Ru2B3 (P63/mmc): calculated and measured properties

Volume
- calculated, revTPSS: 9.24 Å³/atom
- calculated, vdW-DF2: 10.12 Å³/atom
- calculated, DFT-HSE06: 9.185 Å³/atom
- calculated, r²SCAN+rVV10: 9.328 Å³/atom
- calculated, MACE-MPA-0 (machine-learned potential): 9.309 Å³/atom
- calculated, PET-OMat-S (machine-learned potential): 9.455 Å³/atom
- calculated, DFT-r2SCAN: 9.35 Å³/atom
- calculated, DFT (LDA): 9.07 Å³/atom
- calculated, OFR2: 9.344 Å³/atom
- calculated, SCAN: 9.233 Å³/atom
- calculated, WC: 9.267 Å³/atom
- calculated, r²SCAN-L: 9.457 Å³/atom
- calculated, DFT-PBE: 9.442 Å³/atom
- calculated, DFT-PBEsol: 9.231 Å³/atom
- experiment: 9.36 Å³/atom (diffraction)